Relaxed structures from a DFT study of Br on O's site in Sc2O3 (Ia-3)

They can include metastable forms and reference structures, such as a clean host or a free molecule. Learned potentials proposed many of the starting structures, and made any amorphous part.

A periodic cell (BrO95Sc64, charge +2, atomic moments summing to 0.9 μB), relaxed in r2SCAN with forces of up to 0.13 eV/Å left:
160
Lattice="-9.8336 -9.8336 0 -9.8336 0 -9.8336 0 -9.8336 -9.8336" pbc="T T T"
O -11.222 -11.107 -18.758
O -13.823 -13.352 -18.381
O -16.045 -15.693 -18.28
Sc -11.988 -9.841 -17.263
Sc -12.657 -14.744 -17.202
Sc -14.766 -12.281 -16.868
Sc -9.81 -7.393 -16.894
O -13.484 -10.767 -16.151
O -8.473 -8.897 -16.173
O -15.549 -18.342 -16.126
O -16.039 -13.8 -16.149
O -10.849 -11.321 -16.109
O -13.838 -16.135 -16.042
O -18.209 -16.01 -15.769
O -13.364 -13.455 -15.7
O -11.217 -8.615 -15.744
Sc -16.912 -17.427 -15.024
Sc -9.854 -10.063 -14.981
Sc -12.303 -16.86 -14.753
Sc -9.845 -14.734 -14.75
Sc -17.198 -12.636 -14.75
Sc -14.723 -14.711 -14.745
Sc -12.343 -11.956 -14.744
O -13.385 -18.39 -13.811
O -16.104 -16.009 -13.838
O -11.236 -13.448 -13.808
O -8.426 -11.055 -13.807
O -13.361 -8.555 -13.819
Br -9.155 -7.997 -13.616
O -10.773 -16.135 -13.474
O -15.691 -13.347 -13.459
O -13.814 -11.224 -13.461
O -13.458 -15.694 -13.353
O -18.375 -13.83 -13.363
O -8.546 -13.775 -13.353
O -11.103 -10.747 -13.426
O -6.292 -8.854 -13.44
O -10.794 -6.348 -13.344
Sc -14.748 -17.203 -12.646
Sc -9.845 -12.282 -12.64
Sc -16.856 -14.74 -12.284
Sc -11.938 -14.749 -12.296
Sc -12.63 -9.832 -12.306
Sc -2.805 -9.836 -12.294
Sc -7.659 -9.888 -12.217
Sc -11.992 -4.851 -12.23
Sc -9.833 -17.205 -11.96
Sc -14.743 -12.295 -11.94
Sc -4.915 -12.296 -11.939
Sc -9.946 -7.248 -11.458
O -11.125 -18.722 -11.246
O -8.543 -15.688 -11.247
O -13.46 -13.819 -11.226
O -16.033 -10.777 -11.239
O -6.194 -10.767 -11.232
O -11.157 -8.887 -11.158
O -10.771 -13.341 -11.123
O -18.72 -11.233 -11.126
O -8.882 -11.222 -11.116
O -13.822 -8.45 -11.129
O -3.991 -8.442 -11.132
O -5.869 -6.312 -11.129
O -8.555 -5.78 -11.136
O -10.79 -3.486 -11.102
O -11.227 -16.033 -10.783
O -16.139 -13.464 -10.772
O -6.315 -13.453 -10.772
O -13.338 -11.127 -10.786
O -3.535 -11.114 -10.77
O -8.446 -8.537 -10.749
O -11.324 -6.106 -10.627
Sc -7.378 -16.864 -9.858
Sc -9.834 -14.756 -9.85
Sc -17.195 -11.938 -9.851
Sc -14.75 -9.854 -9.858
Sc -2.457 -7.716 -9.857
Sc -14.738 -14.75 -9.833
Sc -4.942 -14.74 -9.825
Sc -12.295 -12.654 -9.832
Sc -7.378 -11.954 -9.809
Sc -9.848 -9.874 -9.793
Sc -4.908 -9.822 -9.823
Sc -12.37 -7.759 -9.777
Sc -7.343 -6.997 -9.793
Sc -9.825 -4.813 -9.757
Sc -12.31 -2.778 -9.812
O -8.449 -13.454 -8.907
O -11.235 -11.135 -8.879
O -16.134 -8.55 -8.926
O -6.311 -8.541 -8.894
O -13.381 -6.2 -8.89
O -3.52 -6.212 -8.891
O -8.417 -3.612 -8.87
O -8.896 -16.144 -8.572
O -15.669 -11.251 -8.562
O -5.865 -11.22 -8.553
O -0.946 -8.434 -8.567
O -13.802 -13.377 -8.539
O -3.641 -8.889 -8.456
O -10.773 -8.437 -8.542
O -8.912 -6.298 -8.536
O -11.115 -13.83 -8.435
O -8.552 -10.782 -8.427
O -13.463 -8.92 -8.442
O -6.201 -5.847 -8.426
O -11.134 -3.942 -8.412
O -8.54 -0.934 -8.448
Sc -14.725 -7.366 -7.782
Sc -9.818 -2.462 -7.759
Sc -9.847 -12.301 -7.721
Sc -4.92 -7.374 -7.723
Sc -7.712 -14.72 -7.418
Sc -16.82 -9.87 -7.424
Sc -11.941 -9.843 -7.352
Sc -7.035 -9.824 -7.368
Sc -2.787 -4.935 -7.375
Sc -7.718 -4.916 -7.344
Sc -9.844 -7.367 -7.013
Sc -4.902 -2.484 -7.027
O -13.451 -10.801 -6.301
O -8.552 -8.886 -6.312
O -1.26 -5.899 -6.266
O -11.139 -5.846 -6.31
O -6.194 -3.99 -6.29
O -8.902 -13.356 -6.202
O -10.77 -11.236 -6.197
O -5.861 -8.434 -6.206
O -3.961 -6.335 -6.198
O -8.884 -3.489 -6.198
O -6.323 -11.116 -5.86
O -3.504 -3.651 -5.856
O -6.303 -1.305 -5.867
O -11.237 -8.548 -5.848
O -8.449 -6.19 -5.843
Sc -2.485 -7.082 -4.954
Sc -9.796 -14.717 -4.949
Sc -12.279 -11.963 -4.915
Sc -9.832 -9.834 -4.913
Sc -4.935 -9.834 -4.921
Sc -7.38 -7.718 -4.915
Sc -4.9 -4.922 -4.91
Sc -7.352 -2.809 -4.911
Sc -4.897 -0.053 -4.914
O -8.443 -11.13 -3.98
O -6.293 -6.2 -3.979
O -1.385 -3.677 -3.966
O -8.897 -8.443 -3.637
O -5.841 -3.526 -3.622
O -3.974 -1.413 -3.623
O -11.122 -10.796 -3.519
O -6.207 -8.887 -3.524
O -3.576 -5.869 -3.524
Sc -9.823 -12.291 -2.804
Sc -4.92 -7.38 -2.809
Sc -7.725 -9.834 -2.469
Sc -7.027 -4.914 -2.464
O -3.646 -3.962 -1.387
O -5.845 -6.298 -1.294
O -8.439 -8.545 -0.955
Sc -9.83 -9.823 -0.022

A periodic cell (BrO95Sc64, charge +5), relaxed in r2SCAN:
160
Lattice="-9.8336 -9.8336 0 -9.8336 0 -9.8336 0 -9.8336 -9.8336" pbc="T T T"
O -11.247 -11.145 -18.767
O -13.837 -13.341 -18.373
O -16.047 -15.666 -18.257
Sc -11.99 -9.926 -17.299
Sc -12.681 -14.749 -17.203
Sc -14.798 -12.273 -16.864
Sc -9.775 -7.3 -16.886
O -15.587 -18.275 -16.104
O -16.052 -13.78 -16.123
O -10.795 -11.278 -16.118
O -13.474 -10.759 -16.145
O -8.458 -8.836 -16.08
O -13.84 -16.112 -16.033
Sc -8.828 -10.839 -15.767
O -18.262 -16.012 -15.683
O -13.367 -13.444 -15.691
O -11.232 -8.607 -15.472
Sc -16.969 -17.422 -14.947
Sc -12.364 -11.971 -14.812
Sc -12.325 -16.845 -14.742
Sc -14.75 -14.697 -14.723
Sc -9.877 -14.73 -14.746
Sc -17.232 -12.6 -14.728
Sc -4.936 -9.851 -14.722
Br -10.254 -9.347 -14.222
O -13.447 -18.377 -13.802
O -16.128 -15.988 -13.815
O -11.212 -13.352 -13.77
O -8.42 -11.145 -13.767
O -13.374 -8.506 -13.81
O -10.788 -16.088 -13.459
O -13.761 -11.212 -13.455
O -10.711 -6.374 -13.462
O -15.706 -13.32 -13.447
O -11.17 -10.601 -13.42
O -6.417 -8.824 -13.442
O -13.476 -15.679 -13.333
O -18.402 -13.79 -13.346
O -8.527 -13.834 -13.334
Sc -14.771 -17.171 -12.621
Sc -9.76 -12.395 -12.587
Sc -16.88 -14.712 -12.288
Sc -11.966 -14.735 -12.265
Sc -2.828 -9.819 -12.268
Sc -11.946 -4.872 -12.282
Sc -7.614 -9.954 -12.204
Sc -12.783 -9.76 -12.218
Sc -9.853 -17.183 -11.927
Sc -14.757 -12.286 -11.94
Sc -4.896 -12.304 -11.908
Sc -9.953 -7.278 -11.829
O -11.135 -18.716 -11.165
O -8.559 -15.672 -11.202
O -13.475 -13.792 -11.208
O -16.047 -10.767 -11.219
O -6.178 -10.782 -11.203
O -11.164 -8.902 -11.25
O -8.576 -5.847 -11.237
O -10.775 -13.345 -11.102
O -8.884 -11.247 -11.11
O -13.846 -8.412 -11.109
O -4.002 -8.42 -11.107
O -5.885 -6.284 -11.125
O -10.784 -3.52 -11.116
O -18.741 -11.21 -11.032
O -8.465 -8.536 -11.007
O -11.25 -16.022 -10.753
O -16.163 -13.44 -10.758
O -13.367 -11.104 -10.765
O -3.536 -11.116 -10.763
O -11.252 -6.198 -10.76
O -6.314 -13.452 -10.749
Sc -14.738 -9.833 -9.857
Sc -7.383 -7.024 -9.862
Sc -9.828 -4.93 -9.853
Sc -12.342 -2.828 -9.863
Sc -9.845 -19.626 -9.813
Sc -7.388 -16.821 -9.836
Sc -9.861 -14.734 -9.812
Sc -4.935 -14.732 -9.816
Sc -12.309 -12.629 -9.81
Sc -7.384 -11.958 -9.774
Sc -17.199 -11.947 -9.827
Sc -9.859 -9.848 -9.83
Sc -4.918 -9.817 -9.8
Sc -12.309 -7.733 -9.8
Sc -2.488 -7.702 -9.813
Sc -4.927 -4.911 -9.834
O -16.097 -8.491 -8.964
O -8.462 -13.447 -8.873
O -11.241 -11.102 -8.895
O -6.352 -8.536 -8.916
O -13.351 -6.19 -8.905
O -3.554 -6.197 -8.878
O -8.474 -3.632 -8.905
O -15.681 -11.194 -8.552
O -10.769 -8.435 -8.555
O -8.898 -6.314 -8.56
O -8.903 -16.128 -8.526
O -13.837 -13.348 -8.529
O -5.881 -11.206 -8.528
O -11.176 -4.05 -8.495
O -11.143 -13.801 -8.417
O -8.574 -10.747 -8.44
O -13.463 -8.888 -8.447
O -3.649 -8.894 -8.424
O -0.977 -8.461 -8.415
O -6.236 -5.844 -8.446
O -8.573 -0.934 -8.181
Sc -9.955 -2.599 -7.88
Sc -14.697 -7.316 -7.774
Sc -9.865 -12.267 -7.701
Sc -4.956 -7.365 -7.719
Sc -16.693 -9.731 -7.519
Sc -7.718 -14.688 -7.368
Sc -11.968 -9.819 -7.355
Sc -7.066 -9.803 -7.358
Sc -7.723 -4.912 -7.392
Sc -2.816 -4.918 -7.378
Sc -9.856 -7.352 -7.023
Sc -4.93 -2.48 -7.033
O -13.549 -10.771 -6.296
O -8.578 -8.852 -6.29
O -1.301 -5.938 -6.301
O -11.145 -5.809 -6.292
O -6.2 -3.998 -6.278
O -8.916 -13.335 -6.186
O -10.82 -11.206 -6.188
O -5.884 -8.417 -6.198
O -3.991 -6.313 -6.191
O -8.868 -3.287 -6.178
O -8.465 -6.121 -5.855
O -3.533 -3.63 -5.857
O -6.549 -1.27 -5.873
O -6.333 -11.09 -5.843
O -11.263 -8.517 -5.849
Sc -9.829 -14.713 -4.909
Sc -12.316 -11.936 -4.905
Sc -9.863 -9.807 -4.894
Sc -4.954 -9.81 -4.92
Sc -7.41 -7.695 -4.902
Sc -2.553 -6.924 -4.854
Sc -4.9 -4.937 -4.916
Sc -7.238 -2.969 -4.812
O -6.32 -6.191 -3.965
O -1.411 -3.634 -3.973
O -8.47 -11.095 -3.933
O -8.918 -8.414 -3.601
O -5.79 -3.573 -3.577
O -4.032 -1.378 -3.615
O -11.158 -10.762 -3.502
O -6.224 -8.88 -3.512
O -3.621 -5.833 -3.505
Sc -9.851 -12.261 -2.781
Sc -4.964 -7.357 -2.804
Sc -7.741 -9.811 -2.434
Sc -7.012 -4.945 -2.402
O -3.632 -3.986 -1.391
O -5.863 -6.3 -1.272
O -8.465 -8.526 -0.889

A periodic cell (BrO95Sc64, charge +4, atomic moments summing to 0.8 μB), relaxed in r2SCAN:
160
Lattice="-9.8336 -9.8336 0 -9.8336 0 -9.8336 0 -9.8336 -9.8336" pbc="T T T"
O -11.244 -11.138 -18.752
O -13.825 -13.344 -18.369
O -16.036 -15.671 -18.262
Sc -11.975 -9.882 -17.269
Sc -12.668 -14.747 -17.199
Sc -14.769 -12.269 -16.854
Sc -9.785 -7.315 -16.88
O -15.593 -18.273 -16.098
O -16.036 -13.784 -16.129
O -10.806 -11.292 -16.092
O -13.452 -10.761 -16.127
O -8.447 -8.839 -16.102
O -13.832 -16.114 -16.037
O -18.26 -16.013 -15.689
O -13.35 -13.443 -15.673
O -11.243 -8.47 -15.724
Sc -8.906 -10.75 -15.65
Sc -16.995 -17.443 -14.943
Sc -9.865 -14.756 -14.751
Sc -12.33 -11.982 -14.759
Sc -12.322 -16.861 -14.749
Sc -14.744 -14.707 -14.728
Sc -17.22 -12.604 -14.736
Sc -4.946 -9.863 -14.732
Br -10.565 -9.329 -14.074
O -13.449 -18.389 -13.816
O -16.131 -15.997 -13.823
O -11.201 -13.431 -13.781
O -8.376 -11.213 -13.759
O -13.375 -8.513 -13.822
O -10.788 -16.129 -13.466
O -13.776 -11.209 -13.453
O -10.7 -6.35 -13.47
O -8.507 -13.89 -13.357
O -15.699 -13.329 -13.45
O -6.416 -8.837 -13.442
O -13.476 -15.698 -13.339
O -18.393 -13.788 -13.35
O -11.093 -10.857 -13.116
Sc -14.776 -17.187 -12.635
Sc -9.736 -12.437 -12.571
Sc -11.958 -14.761 -12.274
Sc -16.879 -14.719 -12.295
Sc -2.827 -9.825 -12.283
Sc -11.943 -4.876 -12.293
Sc -7.635 -9.976 -12.225
Sc -12.76 -9.794 -12.211
Sc -9.843 -17.2 -11.934
Sc -14.759 -12.29 -11.939
Sc -4.894 -12.312 -11.917
Sc -9.957 -7.29 -11.843
O -11.132 -18.73 -11.193
O -8.547 -15.684 -11.208
O -13.471 -13.8 -11.222
O -16.047 -10.772 -11.22
O -6.178 -10.785 -11.215
O -11.169 -8.89 -11.203
O -8.576 -5.855 -11.244
O -10.772 -13.378 -11.099
O -8.864 -11.273 -11.095
O -13.839 -8.427 -11.111
O -4.003 -8.431 -11.123
O -5.885 -6.293 -11.134
O -10.779 -3.52 -11.12
O -18.736 -11.22 -11.045
O -8.469 -8.546 -11.013
O -11.237 -16.04 -10.761
O -6.306 -13.461 -10.756
O -16.164 -13.447 -10.762
O -13.375 -11.116 -10.757
O -3.53 -11.121 -10.773
O -11.251 -6.199 -10.767
Sc -14.743 -9.834 -9.854
Sc -7.384 -7.035 -9.872
Sc -9.828 -4.928 -9.854
Sc -12.328 -2.821 -9.855
Sc -7.38 -16.83 -9.839
Sc -9.85 -14.754 -9.811
Sc -4.922 -14.738 -9.819
Sc -12.3 -12.641 -9.824
Sc -17.203 -11.952 -9.828
Sc -7.368 -11.966 -9.775
Sc -9.853 -9.858 -9.838
Sc -4.912 -9.825 -9.811
Sc -0.014 -9.803 -9.817
Sc -12.305 -7.737 -9.797
Sc -2.479 -7.712 -9.831
Sc -4.924 -4.918 -9.844
O -16.098 -8.501 -8.954
O -8.453 -13.456 -8.878
O -11.234 -11.112 -8.905
O -6.348 -8.544 -8.925
O -13.344 -6.192 -8.899
O -3.549 -6.201 -8.895
O -8.469 -3.636 -8.905
O -15.688 -11.205 -8.556
O -8.897 -6.323 -8.569
O -8.886 -16.133 -8.532
O -13.835 -13.35 -8.542
O -5.862 -11.21 -8.529
O -10.763 -8.448 -8.548
O -0.959 -8.44 -8.489
O -6.234 -5.852 -8.459
O -11.163 -4.043 -8.491
O -11.136 -13.802 -8.43
O -8.562 -10.755 -8.439
O -13.46 -8.893 -8.445
O -3.644 -8.897 -8.434
O -8.586 -0.936 -8.192
Sc -9.934 -2.582 -7.854
Sc -14.698 -7.324 -7.77
Sc -9.854 -12.275 -7.712
Sc -4.948 -7.369 -7.731
Sc -16.719 -9.75 -7.508
Sc -7.709 -14.699 -7.374
Sc -11.961 -9.83 -7.362
Sc -7.053 -9.812 -7.364
Sc -7.72 -4.92 -7.399
Sc -2.815 -4.913 -7.391
Sc -9.848 -7.366 -7.028
Sc -4.933 -2.482 -7.042
O -13.545 -10.775 -6.304
O -8.568 -8.867 -6.296
O -1.286 -5.868 -6.312
O -11.138 -5.833 -6.303
O -6.192 -4.007 -6.298
O -8.898 -13.33 -6.195
O -10.814 -11.217 -6.198
O -5.875 -8.421 -6.209
O -3.982 -6.311 -6.21
O -8.876 -3.313 -6.174
O -11.256 -8.533 -5.853
O -8.449 -6.143 -5.871
O -3.531 -3.628 -5.866
O -6.538 -1.269 -5.876
O -6.322 -11.096 -5.848
Sc -9.823 -14.707 -4.919
Sc -12.314 -11.938 -4.915
Sc -9.854 -9.817 -4.902
Sc -4.938 -9.813 -4.922
Sc -7.397 -7.707 -4.91
Sc -2.522 -6.935 -4.899
Sc -4.891 -4.943 -4.923
Sc -7.25 -2.978 -4.834
O -6.302 -6.207 -3.976
O -1.407 -3.628 -3.977
O -8.461 -11.101 -3.942
O -8.907 -8.425 -3.612
O -5.785 -3.581 -3.588
O -4.027 -1.387 -3.624
O -11.152 -10.766 -3.515
O -6.218 -8.887 -3.516
O -3.609 -5.841 -3.52
Sc -9.846 -12.265 -2.788
Sc -4.942 -7.368 -2.812
Sc -7.734 -9.817 -2.44
Sc -6.995 -4.961 -2.414
O -3.623 -3.987 -1.391
O -5.846 -6.311 -1.275
O -8.456 -8.537 -0.899

A periodic cell (BrO47Sc32, charge +5), relaxed in HSE06 with forces of up to 0.14 eV/Å left:
80
Lattice="0 0 -9.8336 0 9.8336 0 9.8336 0 0" pbc="T T T"
Sc 4.953 0.01 -9.82
Sc 9.832 0.02 -9.815
Sc 7.358 2.121 -9.771
Sc 0.012 4.923 -9.823
Sc 4.923 4.935 -9.815
Sc 2.5 7.688 -9.769
O 3.558 1.339 -8.973
O 6.314 3.643 -8.879
O 1.372 6.214 -8.877
O 8.449 8.534 -8.937
O 0.963 3.531 -8.539
O 8.509 5.803 -8.471
O 5.848 6.323 -8.522
O 3.992 8.488 -8.531
O 6.216 0.941 -8.437
O 8.887 1.361 -8.419
O 3.624 4.003 -8.434
O 1.265 8.918 -8.166
Sc 9.728 7.256 -7.854
Sc 4.965 2.524 -7.763
Sc 2.969 0.116 -7.506
Sc 7.685 9.737 -7.462
Sc 7.021 4.91 -7.371
Sc 2.162 4.976 -7.39
Sc 0.075 2.554 -7.053
Sc 4.9 7.36 -7.048
O 4.073 1.408 -6.263
O 8.549 3.93 -6.269
O 3.656 5.868 -6.257
O 8.868 8.413 -6.273
O 6.143 8.893 -6.297
O 1.367 1.032 -6.22
O 5.854 3.556 -6.184
O 0.979 6.568 -6.156
O 1.421 3.734 -5.865
O 6.325 6.218 -5.861
O 3.288 8.594 -5.857
Sc 0.998 8.872 -5.89
O 8.403 1.226 -5.594
Sc 2.693 2.261 -5.102
Sc 7.309 7.695 -4.973
Sc 4.892 -0.001 -4.893
Sc 4.967 4.949 -4.89
Sc 0.004 4.966 -4.909
Sc 7.277 2.926 -4.837
Sc 2.611 6.899 -4.799
Br 9.369 0.508 -4.375
O 6.213 1.335 -3.956
O 3.57 3.682 -3.975
O 8.489 6.31 -3.929
O 1.403 8.55 -3.895
O 3.427 1.025 -3.594
O 8.969 3.525 -3.608
O 4.053 6.288 -3.562
O 5.88 8.478 -3.612
O 8.477 9.113 -3.586
O 6.232 4.013 -3.489
O 1.326 5.85 -3.498
Sc 4.871 2.509 -2.782
Sc 0.105 7.287 -2.729
Sc 6.882 0.092 -2.355
Sc 2.834 4.917 -2.397
Sc 7.73 4.983 -2.425
Sc 2.233 9.732 -2.341
Sc 4.962 7.366 -2.075
Sc 9.725 2.583 -1.973
O 1.274 3.998 -1.366
O 6.226 5.87 -1.367
O 3.672 8.881 -1.362
O 8.515 0.95 -1.339
O 5.822 1.431 -1.259
O 3.967 3.561 -1.277
O 8.917 6.315 -1.269
O 0.983 8.434 -1.184
O 1.362 1.311 -1.125
O 8.435 3.647 -0.904
O 3.537 6.229 -0.902
O 6.31 8.565 -0.925
Sc 2.473 2.839 -0.028
Sc 7.343 7.014 -0.012

A periodic cell (BrO47Sc32, charge +4, net moment 1 μB), relaxed in HSE06 with forces of up to 0.10 eV/Å left:
80
Lattice="0 0 -9.8336 0 9.8336 0 9.8336 0 0" pbc="T T T"
Sc 4.949 0.016 -9.821
Sc 9.822 0.018 -9.817
Sc 7.366 2.12 -9.78
Sc 0.013 4.919 -9.818
Sc 4.929 4.938 -9.82
Sc 2.501 7.691 -9.768
O 3.552 1.337 -8.967
O 6.318 3.652 -8.886
O 1.378 6.214 -8.876
O 8.449 8.546 -8.922
O 8.907 1.386 -8.48
O 0.97 3.533 -8.545
O 8.518 5.822 -8.475
O 5.852 6.333 -8.525
O 3.994 8.486 -8.532
O 6.219 0.949 -8.441
O 3.629 4.004 -8.443
O 1.257 8.923 -8.179
Sc 4.968 2.525 -7.766
Sc 9.749 7.278 -7.834
Sc 2.948 0.1 -7.491
Sc 7.027 4.932 -7.376
Sc 2.162 4.97 -7.396
Sc 7.699 9.791 -7.426
Sc 0.06 2.541 -7.039
Sc 4.914 7.375 -7.04
O 4.073 1.418 -6.265
O 8.559 3.998 -6.283
O 3.665 5.87 -6.274
O 8.855 8.402 -6.25
O 6.159 8.903 -6.288
O 1.387 1.03 -6.242
O 5.86 3.572 -6.2
O 0.975 6.563 -6.152
O 8.41 1.382 -5.865
O 1.429 3.724 -5.875
O 3.309 8.603 -5.857
O 6.332 6.235 -5.85
Sc 0.915 8.966 -5.78
Sc 2.681 2.25 -5.104
Sc 7.303 2.916 -4.885
Sc 0.012 4.966 -4.91
Sc 4.973 4.951 -4.894
Sc 7.334 7.693 -4.929
Sc 4.895 9.832 -4.902
Sc 2.601 6.905 -4.819
Br 9.054 0.523 -4.239
O 6.204 1.331 -3.976
O 3.575 3.678 -3.984
O 8.485 6.25 -3.94
O 1.453 8.503 -3.896
O 3.425 1.022 -3.596
O 8.978 3.517 -3.619
O 4.056 6.287 -3.569
O 5.869 8.483 -3.612
O 6.237 4.002 -3.503
O 1.34 5.829 -3.51
O 8.56 8.849 -3.292
Sc 4.883 2.501 -2.796
Sc 0.11 7.28 -2.717
Sc 6.901 0.064 -2.359
Sc 2.838 4.913 -2.411
Sc 7.732 4.968 -2.436
Sc 2.219 9.721 -2.361
Sc 4.955 7.368 -2.076
Sc 9.723 2.57 -1.983
O 1.276 3.995 -1.372
O 6.229 5.873 -1.373
O 3.667 8.888 -1.366
O 8.507 0.961 -1.321
O 5.824 1.421 -1.27
O 3.975 3.557 -1.282
O 8.918 6.301 -1.266
O 0.997 8.424 -1.179
O 1.363 1.307 -1.135
O 8.437 3.646 -0.913
O 3.538 6.229 -0.906
O 6.302 8.563 -0.92
Sc 2.469 2.835 -0.033
Sc 7.359 7.024 -0.012

A periodic cell (BrO47Sc32, charge +3), relaxed in HSE06 with forces of up to 0.20 eV/Å left:
80
Lattice="0 0 -9.8336 0 9.8336 0 9.8336 0 0" pbc="T T T"
Sc 7.288 2.078 -9.802
Sc 2.515 2.821 -9.81
Sc 4.908 4.924 -9.821
Sc 0.013 5.017 -9.78
Sc 7.353 7.046 -9.802
Sc 2.477 7.7 -9.809
Sc 4.926 9.815 -9.832
Sc 9.818 9.759 -9.796
O 3.542 1.285 -8.91
O 6.291 3.619 -8.885
O 1.401 6.224 -8.875
O 8.435 8.534 -8.884
O 8.893 1.392 -8.569
O 0.925 3.524 -8.58
O 3.978 8.43 -8.551
O 6.205 0.918 -8.461
O 5.862 6.287 -8.537
O 3.63 3.971 -8.441
O 8.547 5.862 -8.409
O 1.282 8.886 -8.419
Sc 4.943 2.457 -7.787
Sc 9.831 7.362 -7.752
Sc 2.149 4.948 -7.4
Sc 7.037 4.906 -7.374
Sc 2.822 9.808 -7.4
Sc 7.678 9.808 -7.398
Sc 0.012 2.449 -7.063
Sc 4.918 7.36 -7.036
O 1.358 0.964 -6.261
O 4.109 1.33 -6.289
O 3.642 5.858 -6.28
O 8.82 8.334 -6.253
O 6.191 8.871 -6.285
O 5.83 3.516 -6.215
O 8.546 3.926 -6.236
O 0.96 6.358 -6.208
O 8.446 1.214 -5.891
O 1.434 3.69 -5.932
O 6.325 6.192 -5.871
O 3.517 8.531 -5.871
Sc 2.775 2.282 -5.206
Sc 9.79 9.591 -5.126
Sc 7.259 2.715 -5.016
Sc 0.039 5.037 -5.018
Sc 4.972 4.966 -4.898
Sc 2.498 7.04 -4.902
Sc 7.329 7.681 -4.897
Sc 4.894 9.766 -4.916
O 6.222 1.257 -3.984
O 3.618 3.674 -4
O 8.446 6.119 -3.945
O 1.383 8.633 -3.949
Br 0.574 2.003 -3.824
O 3.404 1.032 -3.615
O 9.09 3.211 -3.589
O 3.987 6.317 -3.613
O 5.85 8.427 -3.616
O 8.55 8.871 -3.584
O 6.345 3.919 -3.538
O 1.29 5.874 -3.549
Sc 4.912 2.463 -2.805
Sc 9.83 7.373 -2.793
Sc 2.809 4.933 -2.453
Sc 7.024 9.82 -2.467
Sc 7.658 4.998 -2.362
Sc 2.186 9.736 -2.353
Sc 4.923 7.366 -2.099
Sc 9.764 2.525 -1.51
O 6.192 5.865 -1.381
O 3.649 8.88 -1.395
O 8.511 0.926 -1.336
O 5.828 1.368 -1.307
O 3.978 3.542 -1.305
O 1.289 4.029 -1.327
O 8.869 6.353 -1.265
O 0.965 8.409 -1.269
O 1.406 1.255 -0.922
O 3.531 6.206 -0.935
O 6.308 8.539 -0.946
O 8.353 3.716 -0.843

A periodic cell (BrO47Sc32, charge +2, net moment 1 μB), relaxed in HSE06 with forces of up to 0.15 eV/Å left:
80
Lattice="0 0 -9.8336 0 9.8336 0 9.8336 0 0" pbc="T T T"
Sc 7.3 2.079 -9.798
Sc 2.489 2.819 -9.818
Sc 4.908 4.919 -9.83
Sc 0.01 5.007 -9.777
Sc 7.358 7.041 -9.816
Sc 2.471 7.706 -9.83
Sc 9.825 9.791 -9.814
O 3.54 1.285 -8.921
O 6.284 3.616 -8.883
O 1.402 6.223 -8.882
O 8.447 8.536 -8.905
O 8.889 1.387 -8.566
O 0.925 3.53 -8.566
O 3.982 8.423 -8.568
O 6.199 0.917 -8.469
O 5.864 6.282 -8.543
O 3.627 3.967 -8.447
O 8.544 5.868 -8.416
O 1.29 8.877 -8.445
Sc 4.941 2.458 -7.776
Sc 0.004 7.355 -7.755
Sc 2.137 4.935 -7.393
Sc 7.039 4.897 -7.372
Sc 2.831 9.802 -7.416
Sc 7.681 9.808 -7.411
Sc 0.017 2.436 -7.055
Sc 4.918 7.355 -7.042
O 1.351 0.936 -6.332
O 4.098 1.327 -6.29
O 8.559 3.929 -6.261
O 3.64 5.852 -6.295
O 8.823 8.335 -6.269
O 6.197 8.861 -6.304
O 5.855 3.507 -6.208
O 0.948 6.328 -6.204
O 8.438 1.207 -5.914
O 1.451 3.661 -5.93
O 6.319 6.185 -5.874
O 3.528 8.526 -5.878
Sc 2.746 2.233 -5.174
Sc 9.805 9.593 -5.142
Sc 7.327 2.742 -4.967
Sc 0.034 4.968 -4.964
Sc 4.963 4.942 -4.907
Sc 2.492 7.025 -4.916
Sc 7.337 7.68 -4.91
Sc 4.917 9.777 -4.918
O 6.275 1.264 -3.982
O 3.594 3.651 -4.006
O 8.448 6.158 -3.962
O 1.398 8.598 -3.975
Br 0.645 1.842 -3.8
O 3.537 0.981 -3.607
O 3.986 6.306 -3.621
O 5.862 8.425 -3.624
O 8.558 8.875 -3.594
O 8.888 3.472 -3.531
O 6.272 3.952 -3.53
O 1.296 5.87 -3.541
Sc 4.92 2.452 -2.813
Sc 0.001 7.375 -2.808
Sc 2.809 4.922 -2.459
Sc 7.04 9.824 -2.474
Sc 7.675 4.983 -2.395
Sc 2.177 9.767 -2.398
Sc 4.923 7.364 -2.112
Sc 9.728 2.575 -1.611
O 6.193 5.866 -1.384
O 3.636 8.884 -1.409
O 8.505 0.944 -1.335
O 5.836 1.37 -1.307
O 3.969 3.533 -1.308
O 1.285 4.044 -1.318
O 8.876 6.349 -1.277
O 0.966 8.435 -1.295
O 6.306 8.538 -0.954
O 1.384 1.286 -0.938
O 3.532 6.205 -0.945
O 8.349 3.724 -0.813
Sc 4.921 9.818 -0.016
